r2SCAN meta-GGA gives PbSbNO$_2$ (Ima2) (remark: doubtful) a formation enthalpy of -0.63 eV atom⁻¹. HSE06 hybrid DFT predicts that ZrMoW$_4$ (F$\bar{4}$3m) has a DOS near E$_F$ (about ±0.2 eV) of 0.646 states/eV per atom. r2SCAN meta-GGA predicts that ordered Sn$_{0.4}$Si$_{0.1}$Ge$_{0.5}$ (Cm) has a formation enthalpy of 0.06 eV atom⁻¹. DFT (PBEsol) gives MoCo8 (I4/mmm) a K$_0$ of 250 GPa. optPBE-vdW predicts that SrN$_6$ (Fddd) has a formation enthalpy of -0.29 eV atom⁻¹. Experimentally, it has a formation enthalpy of 8.8 kJ/mol (298 K). EV93 gives MoTaC$_2$ (P6$_3$/mmc) a DOS near E$_F$ (about ±0.2 eV) of 0.460 states/eV per atom. r2SCAN meta-GGA predicts that YPd$_2$CuGa$_2$ (P$\bar{3}$m1) has a bulk resistivity × MFP, c direction of 16.67 10⁻¹⁶ Ω m². DFT-LDA gives InGaAl4N3P3 (Cm, no. 8) (uniaxially strained by -1.5% along [100]) a computed minimum direct band gap of 0.450 eV. r2SCAN meta-GGA gives MgZn2O3 (I-4m2) (+2% biaxial strain in the (001) plane) a unit-cell edge length a of 3.301 Å, a c lattice constant of 13.11 Å, a theoretical density of 4.719 g/cm³, a nearest-neighbor distance averaged over all atoms of 1.976 Å, a shortest O nearest-neighbour distance of 1.969 Å and a maximum distance from O to its first-shell neighbors of 1.987 Å. DFT (PBEsol) gives YZrPb (P4/nmm) a K$_0$ of 76 GPa. DFT (PBEsol) gives ordered Hg$_{0.2}$Zn$_{0.8}$Te (I$\bar{4}$) a computed energy band gap of 0.78 eV. DFT (PBEsol) predicts that Pb$_2$ZnSe$_2$Te (P$\bar{3}$m1) has a formation enthalpy of -0.37 eV atom⁻¹. DFT-LDA gives kotulskite (palladium monotelluride) (ε$_{biax}$ = +2.4% in the (10$\bar{1}$0) plane, all other strains zero) a DOS near E$_F$ (about ±0.2 eV) of 0.519 states/eV per atom, a ⟨v$_F$⟩ of 5.756 10⁵ m/s, an elastic strain energy of 18.36 meV atom⁻¹ and a mean in-plane normal stress in the tension-positive convention of 5.603 GPa. PET-MAD-S 1.6 (machine-learned potential) predicts that Sn$_7$Ge$_3$PbSi (P3m1) has an elastic stiffness coefficient c$_{44}$ of 19.99 GPa, a highest zone-center phonon frequency of the computed cell of 302.2 cm⁻¹, an energy relative to the composition-weighted average of Sn$_7$Ge$_3$Si$_2$ and Sn$_7$Ge$_3$Pb$_2$ in their P3m1 forms of 9.979 meV atom⁻¹, a Poisson's ratio (Voigt–Reuss–Hill average) of 0.292, an aggregate compressional wave velocity V$_P$ of 3.672 km/s and a shear sound speed (polycrystalline) of 1.990 km/s. r2SCAN meta-GGA predicts that Sr$_2$CaPbTe$_4$ (P2/m) (+1.5% [001] uniaxial strain, lateral dimensions fixed) has a static ε$_r$ of 18.3. SevenNet-l3i5 (machine-learned potential) gives MgAgAs-type TiPtGe (pressure: 15 GPa) an atomic volume of 16.5 Å^3/atom. SevenNet-l3i5+D3(BJ) (machine-learned potential) predicts that ordered Sr$_{0.5}$Ca$_{0.5}$BiO$_3$ (R3) has a modulus of rigidity (Hill average) of 39.93 GPa, a VRH Young's modulus of 103.7 GPa, an elastic stiffness coefficient c$_{11}$ of 160.7 GPa, an elastic stiffness coefficient c$_{12}$ of 83.41 GPa, an elastic stiffness coefficient c$_{13}$ of 55.23 GPa and an elastic stiffness coefficient c$_{33}$ of 100.3 GPa. LDA (VWN) predicts that TiRu$_2$ (Fd$\bar{3}$m) (with the lattice vectors of TiCo$_2$) has a DOS near E$_F$ (about ±0.2 eV) of 0.966 states/eV per atom. rev-vdW-DF2 predicts that ordered YSi$_{0.25}$Ge$_{0.75}$ (Cm) has a computed energy band gap of 0.00 eV. r2SCAN meta-GGA predicts that Ca$_2$SnS$_3$ (Immm) has a formation enthalpy of -1.77 eV atom⁻¹. HSE06+D3 predicts that Se$_2$S (C2) (+0.5% (010) biaxial strain) has a computed minimum direct band gap of 2.816 eV. LDA (VWN) gives EuCuSF (P4/nmm) a magnetization M of 1.75 μ_B/atom. MS-PBEl gives La$_6$Te$_4$SO (C2/m) a DOS near E$_F$ (about ±0.4 eV) of 0.558 states/eV per atom. HSE06 hybrid DFT predicts that NbO (niobium(II) oxide) (Pm$\bar{3}$m) (uniaxially strained by +0.5% along [111]) has an atomic volume of 12.4 Å^3/atom. In the lab, unstrained NbO (Pm-3m) shows a volume of 12.44 Å³/atom (diffraction).